{"compound": "monoclinic Cs₂InSb", "space_group": "P2₁/m", "system": "+0.5% uniaxial strain along [010]", "method": "DFT (PBEsol)", "remark": "doubtful: the gap is so narrow that the bands may be inverted", "hole mass (harmonic mean over directions) [m_e]": 0.890}
{"compound": "KLiZn3O4", "space_group": "Cm", "system": "+1% biaxial strain in the (001) plane", "method": "SG4", "hole mass (harmonic mean over directions) [m_e]": 1.087}
{"compound": "ZnSiPBi", "space_group": "Cc", "method": "DFT-LDA", "hole mass (harmonic mean over directions) [m_e]": 0.108}
{"compound": "rhombohedral PbZn₆Te₇", "space_group": "R3m", "system": "on the lattice of CdZn6Te7", "method": "DFT (PBEsol)", "hole mass (harmonic mean over directions) [m_e]": 0.477}
{"compound": "monoclinic C₆Br₆", "space_group": "P2₁/c", "system": "+0.75% biaxial strain in the (100) plane", "method": "rVV10", "hole mass (harmonic mean over directions) [m_e]": 1.901}
{"compound": "monoclinic In₄SiO₈", "space_group": "C2/m", "system": "at 12 GPa", "method": "WC", "remark": "doubtful", "hole mass (harmonic mean over directions) [m_e]": 4.445}
{"compound": "triclinic C₂Cl₁₆Si₆", "space_group": "P1̄", "system": "at 4.5 GPa", "method": "GAM", "remark": "doubtful", "hole mass (harmonic mean over directions) [m_e]": 2.600}
{"compound": "hexagonal WS₂", "space_group": "P6̄m2", "system": "at 4.5 GPa", "experimental value": "WS2 (single layer, P63/mmc): hole mass = 0.4 m_e (monolayer, film, 110 K, ARPES)", "method": "rev-vdW-DF2", "hole mass (harmonic mean over directions) [m_e]": 0.809}